First-principles data

## BaAgAuTe2 (Cmme)
DFT-PBEsol results
remark: doubtful: the gap is so narrow that the bands may be inverted
directionally averaged hole effective mass (harmonic mean): 0.251 m_e

## silica (SiO2) (Ibam), under 6 GPa pressure
r2SCAN+D3(BJ) results
calculated smallest direct gap: 6.372 eV
experiment: SiO2 (P42/mnm) at ambient pressure: optical gap = 8.75 eV (single crystal, 290 K, optical absorption threshold)

## copper(III) fluoride (CuF3) (R-3c), under biaxial strain of -2.4% in the (10-10) plane
DFT (r2SCAN) results
softest optical mode frequency at q = 0 (negative if unstable): 108.1 cm-1

## TaNbV2C2 (P3m1)
DFT-PBEsol results
softest optical mode frequency at q = 0 (negative if unstable): 72.11 cm-1
ρab (phonon-limited, 300 K): 34.99 μΩ-cm
ρc (phonon-limited, 300 K): 31.97 μΩ-cm
electron-phonon coupling strength λ: 0.177
electronic MFP λe (T = 300 K): 8.886 nm

## CdZn2WAs4 (I-42m), keeping the MgZn2WAs4 lattice
vdW-DF2 results
calculated energy band gap: 0.00 eV

## K3H2F (Immm)
DFT (LDA) results
one-third of the trace of the high-frequency dielectric tensor: 2.586
polarization-averaged long-wavelength refractive index: 1.608

## Nb2TiSiC4 (P3m1), +1.6% strain applied along the [11-20] axis
SevenNet-l3i5 (machine-learned potential) results
E(ε) − E(0): 1.279 meV/atom
stress along the uniaxial loading direction (positive for tension): 1.894 GPa

## NbFeNiSi2 (I-4m2)
hybrid DFT (HSE06) results
softest optical mode frequency at q = 0 (negative if unstable): 145.1 cm-1